Calculated properties

Q: What does SevenNet-l3i5 (machine-learned potential) give for Al<sub>3</sub>ZnLa<sub>3</sub>Si<sub>2</sub> (P-62m)?
A: The formation energy is -0.59 eV/atom.

Q: What does r2SCAN+SOC give for La<sub>4</sub>AsPSe<sub>2</sub> (C2) (remark: doubtful: it includes the strain energy of another functional's geometry)?
A: The energy of mixing from La2AsSe and La2PSe in the C2/c structure is 1.727 meV/atom.

Task: estimate the r²SCAN result for a neutral N interstitial in Hf2N (Pnnm) (24-atom cell).
Answer: density of states within about 0.4 eV of the Fermi level 0.385 states/eV per atom

Task: estimate the r2SCAN+rVV10 result for the NiHfGe(010) surface (Pnma) (9.6 Å thick layer).
Answer: surface energy 2.60 J/m2

Task: estimate the r²SCAN result for Si-site Bi (Bi<sub>Si</sub>) (next to 6 Ni, 1 Ru and 6 Si) in Ni<sub>3</sub>RuSi<sub>4</sub> (R3) (1 of 16 replaced).
Answer: substitution energy 3.67 eV

Task: estimate the r²SCAN result for Ga<sub>2</sub>CuAuO<sub>4</sub> (P-6m2).
Answer: lattice constant a 2.986 Å, lattice constant c 11.88 Å, density 8.402 g/cm³, mean distance to the nearest neighbour 1.949 Å and shortest distance between two atoms 1.849 Å

In the lab, CaGeO3 (Pnma) shows a shear modulus of 109.5 GPa (ultrasonic interferometry with synchrotron X-rays).
Q: What does HISS give for cubic calcium metagermanate perovskite?
A: The shear modulus (Hill average) is 143.8 GPa, the Young's modulus (Hill average) is 355.5 GPa, the elastic constant C11 is 388.4 GPa, the elastic constant C12 is 142.3 GPa, the elastic constant C44 is 159.7 GPa and the Poisson's ratio (Hill average) is 0.236.

Q: What does r2SCAN+D3(BJ) give for a sheet of GaInSe<sub>3</sub> (C2/m) (2 layers thick) (remark: doubtful)?
A: The hole mass (harmonic mean over directions) is 1.756 m_e.

Task: estimate the HSE06 result for the Pt<sub>4</sub>BaB<sub>4</sub>(001) surface (I4/m) (7.0 Å thick layer) (remark: doubtful: it includes the strain energy of another functional's geometry).
Answer: surface energy 1.37 J/m2

Q: What does optB88-vdW give for the GaCuNiRh(110) surface (F-43m) (8.2 Å thick layer)?
A: The work function is 4.88 eV.

Q: What does PBEsol give for the AuSrAs(110) surface (I4<sub>1</sub>md) (12.4 Å thick layer)?
A: The electron affinity is 3.55 eV.

Q: What does LDA give for TiZrHfTe<sub>4</sub>Se<sub>2</sub> (Cm)?
A: The density of states within about 0.4 eV of the Fermi level is 0.352 states/eV per atom.

Q: What does HSE06+D3 give for Ba2TeSeS2 (Pm, No. 6)?
A: The volume is 31.9 Å³/atom.

Task: estimate the PBEsol result for GaInNb<sub>4</sub>C<sub>2</sub> (P-6m2).
Answer: density of states within about 0.4 eV of the Fermi level 0.412 states/eV per atom

Task: estimate the PET-MAD-S 1.6 (machine-learned potential) result for the ZrZn<sub>2</sub>F<sub>8</sub>(001) surface (C2/m) (4.3 Å thick layer).
Answer: surface energy 0.25 J/m2

Task: estimate the vdW-DF-cx result for Bi substituting for Si in Pd13Si2 (P-1) (1 in 4).
Answer: density of states within about 0.4 eV of the Fermi level 0.901 states/eV per atom

Q: What does LDA give for neutral Ti on the Al site (Ti<sub>Al</sub>) in AlTiN (I-4m2) (30-atom cell, μ<sub>i</sub> = μ<sub>i</sub>(pure element)) (remark: doubtful: it includes the strain energy of another functional's geometry)?
A: The formation energy is -2.06 eV.

Q: What does PBEsol give for a neutral Pd vacancy in Rh4PdAl5 (P4/mmm) (40-atom cell, from the pure elements)?
A: The formation energy is 1.81 eV.

Experimentally, WSSe (P3m1) has an optical gap of 1.84 eV (film, 1 layer, photoluminescence band centre).
Q: What does HSE06+D3(BJ) give for a sheet of WSSe (Pmma) (2 layers)?
A: The calculated band gap is 1.81 eV.

Q: What does GAM give for Ga<sub>5</sub>InTe<sub>4</sub>S<sub>2</sub> (Cm) (remark: doubtful: it includes the strain energy of another functional's geometry)?
A: The formation energy is -0.31 eV/atom.

Q: What does HSEsol give for a (10-11) film of Mo<sub>3</sub>Ti<sub>4</sub> (slab thickness ca. 11 Å, Miller indices {433} in the underlying cubic lattice, Nb substitution at the outermost Ti positions)?
A: The calculated band gap is 0.00 eV.

Q: What does r²SCAN give for the In<sub>2</sub>B<sub>2</sub>As<sub>3</sub>Sb(010) surface (Cm) (9.3 Å thick layer)?
A: The calculated band gap is 0.42 eV.

Task: estimate the r2SCAN+D3(BJ) result for a neutral Ba vacancy in BaNbAs (P4/nmm) (24-atom cell, from the pure elements).
Answer: formation energy 2.46 eV

Task: estimate the r²SCAN result for Mg-site Ag (Ag<sub>Mg</sub>) in Cu<sub>3</sub>Mg<sub>2</sub>P (P6<sub>3</sub>/mmc) (1 of 12 replaced).
Answer: substitution energy 0.40 eV